Computed values

PBEsol predicts that K2NiF4-type potassium tetrafluoromanganate(II) (+0.75% uniaxial strain parallel to [110]) has a magnetic moment per atom of 0.00 μB/atom.

SCAN predicts that ZrNb3Si2C6 (P3m1) has an electronic density of states near the Fermi level (within about 0.4 eV) of 0.251 states/eV per atom.

PBE+D3 predicts that Bi4AsTe4I (#12) (biaxial ε∥ = +1%, (100) plane) has an elastic strain energy of 1.305 meV atom⁻¹ and a direction-averaged in-plane stress σip (positive for tension) of 0.598 GPa.

PBE gives Ga4AlAs3Sb2 (Cm) (+0.8% biaxial strain in the (001) plane) an a of 14.02 Å, a b lattice parameter of 4.233 Å, a c-axis length of 10.27 Å, a volumetric mass density of 4.875 g/cm3, an average nearest-neighbor distance ⟨dNN⟩ of 2.533 Å and a smallest first-neighbour distance of aluminum of 2.508 Å.

PBE predicts that indium antimonide (InSb) (#59) (-2.25% uniaxial strain parallel to [100]) (remark: doubtful) has a mean Fermi velocity ⟨vF⟩ of 10.28 10⁵ m/s.

r2SCAN predicts that indium (In) (#229) has an electronic density of states near the Fermi level (within about 0.2 eV) of 0.455 states/eV per atom, a mean Fermi velocity ⟨vF⟩ of 15.49 10⁵ m/s, a C11 of 35.79 GPa, a C12 of 41.35 GPa and a C44 of 6.47 GPa.

HSE06 gives BiSbSTe2 (#160) a theoretical bandgap of 0.83 eV.

LDA predicts that tetragonal strontium titanate has a theoretical Eg^dir of 1.850 eV. Experimentally, it has a band gap of 3.2 eV (single crystal, 4.2 K, spectroscopic ellipsometry).